Simulation summary

Formula & Space group & System & Functional & Longitudinal wave velocity of the polycrystalline aggregate [km s⁻¹] & Transverse acoustic velocity v$_{T}$ in polycrystalline form [km s⁻¹] & θ$_{D}$ from the mean sound velocity [K] & measured \\
\hline
Mn6AlSi & Pm-3 & - & SevenNet-l3i5 (machine-learned potential) & 6.843 & 3.835 & 565.6 & - \\
K$_{2}$TaBiO$_{6}$ & Fm$\bar{3}$m, no. 225 & - & MACE-MPA-0 (machine-learned potential) & 6.006 & 3.631 & 491.8 & - \\
antifluorite magnesium stannide & Fm$\bar{3}$m, no. 225 & - & PBEsol & 4.753 & 2.791 & 313.1 & Debye temperature = 340 K (from elastic constants, from measured elastic constants) \\
Ga$_{4}$Al$_{2}$P$_{5}$As & Pmm2, no. 25 & - & PBEsol & 6.261 & 3.595 & 433.5 & - \\
Cr$_{3}$PdN & Pm$\bar{3}$m, no. 221 & - & PET-OMat-S (machine-learned potential) & 5.984 & 3.543 & 516.2 & - \\
K$_{2}$CrAgBr$_{6}$ & Fm$\bar{3}$m, no. 225 & - & PET-OMat-S (machine-learned potential) & 3.070 & 1.508 & 161.1 & - \\
TiCo$_{2}$Hg & Fm$\bar{3}$m, no. 225 & using the TiCo$_{2}$Sn cell parameters & PET-OMat-S (machine-learned potential) & 4.326 & 1.920 & 267.1 & - \\
cubic vanadium carbide & - & - & GFN1-xTB (tight binding) & 7.830 & 4.376 & 703.1 & - \\
cubic cesium tin iodide & - & - & SevenNet-0+D3(BJ) (machine-learned potential) & 2.386 & 1.284 & 118.5 & - \\
B20 rhodium silicide & P2$_{1}$3, no. 198 & - & PBEsol & 6.624 & 3.345 & 477.9 & - \\
open-framework Si (Si24) & Cmcm & - & SCC-DFTB (tight binding) & 8.443 & 4.835 & 570.8 & Si (Fd-3m): longitudinal speed of sound = 9.1 km/s, transverse speed of sound = 5420 m/s (average value), Debye temperature = 645 K (compiled low-temperature limit) \\
Mg2Pb & Fm-3m & - & r2SCAN & 3.915 & 2.386 & 261.9 & Debye temperature = 244 K \\
ScPtSb & F$\bar{4}$3m, no. 216 & using the ScNiSb cell parameters & MACE-MPA-0 (machine-learned potential) & 5.475 & 2.461 & 309.6 & - \\
BaTaO$_{3}$ & Pm$\bar{3}$m, no. 221 & - & LDA & 6.196 & 3.397 & 476.5 & - \\
WZ aluminum arsenide & - & - & r2SCAN & 6.029 & 3.433 & 400.3 & AlAs (F-43m): longitudinal speed of sound = 5.7 km/s (approximate, derived from GaAs/AlAs superlattice line frequencies with elastic model, along growth axis, Raman folded acoustic phonons), Debye temperature = 416 K (single crystal) \\
Ti$_{2}$CuAl & Pmmm, no. 47 & - & PBE & 6.105 & 3.244 & 435.0 & - \\